DFT results

[revPBE] trigonal Mo2 Nb1 (space group P3̄m1, No. 164): DOS near E_F (about ±0.2 eV) = 0.930 states/eV per atom, Fermi velocity averaged over the Fermi surface = 5.468 10⁵ m/s
[r2SCAN+SOC] WRu2Al (space group Fm-3m): DOS near E_F (about ±0.2 eV) = 1.013 states/eV per atom, Fermi velocity averaged over the Fermi surface = 2.165 10⁵ m/s
[BLYP] trigonal Al1 Ga1 (space group P3̄m1, No. 164), (0001) plane strained biaxially by +3.6%: DOS near E_F (about ±0.2 eV) = 0.384 states/eV per atom
[LDA] orthorhombic As2 Cr3 Si4 (space group C222, No. 21), lattice fixed to that of V₃Si₄As₂: DOS near E_F (about ±0.2 eV) = 0.739 states/eV per atom, spin polarization near E_F = 21.94 %, maximum local spin moment = 0.697 μ_B
[optB88-vdW] tetragonal Co3 Mn3 N2 Ni2 (space group P4mm, No. 99): DOS near E_F (about ±0.2 eV) = 1.180 states/eV per atom, spin polarization near E_F = -29.47 %, maximum local spin moment = 2.491 μ_B
[GGA-PBE] Cr3Mn3Zn2C2 (space group P-4m2): DOS near E_F (about ±0.2 eV) = 0.851 states/eV per atom, spin polarization near E_F = 20.53 %, maximum local spin moment = 2.083 μ_B
[GGA-PBEsol] orthorhombic C4 Nb1 Ta2 Ti1 (space group Cmmm, No. 65): DOS near E_F (about ±0.2 eV) = 0.334 states/eV per atom
[GGA-PBEsol] CaZrAl8 (space group C2/m): DOS near E_F (about ±0.2 eV) = 0.488 states/eV per atom
[LDA] B2 NiAl: DOS near E_F (about ±0.2 eV) = 0.390 states/eV per atom, Fermi velocity averaged over the Fermi surface = 7.717 10⁵ m/s, G_Hill = 83.09 GPa, VRH-averaged elastic modulus E = 216.9 GPa, elastic modulus C11 = 240.0 GPa, elastic modulus C12 = 158.2 GPa; vs measured: shear modulus = 71.5 GPa (polycrystal, 295 K), Young's modulus = 206 GPa (B2), C11 = 211.5 GPa (single crystal), C12 = 143.2 GPa (single crystal)
[TPSS] hexagonal C2 Cr4 Ge1 Zn1 (space group P6̄m2, No. 187): DOS near E_F (about ±0.2 eV) = 0.797 states/eV per atom
[GGA-PBEsol] tetragonal Co1 Fe2 Ni1 (space group I4/mmm, No. 139) (remark: doubtful): DOS near E_F (about ±0.2 eV) = 0.980 states/eV per atom, spin polarization near E_F = -53.33 %
[r²SCAN] ThRu2Sn2 (space group I4/mmm): DOS near E_F (about ±0.2 eV) = 0.455 states/eV per atom